Computed values

* ordered Sr0.5Ca0.5TiO3 (P4/mmm, #123): DFT-PBE V/N 12.0 Å³ per atom
* AsAl2BN4 (Cm), at 6 GPa: PET-MAD-S 1.6+D3(BJ) (machine-learned potential) V/N 9.1 Å³ per atom
* Si (Ia-3), -1.5% biaxial strain in the (001) plane: SCC-DFTB (tight binding) V/N 18.1 Å³ per atom; vs experimental value: unstrained Si (Ia-3): volume = 18.26 Å³/atom (diffraction)
* Sr2OsGaO6 (Fm-3m): DFT (r2SCAN) (remark: not the ground state) V/N 12.0 Å³ per atom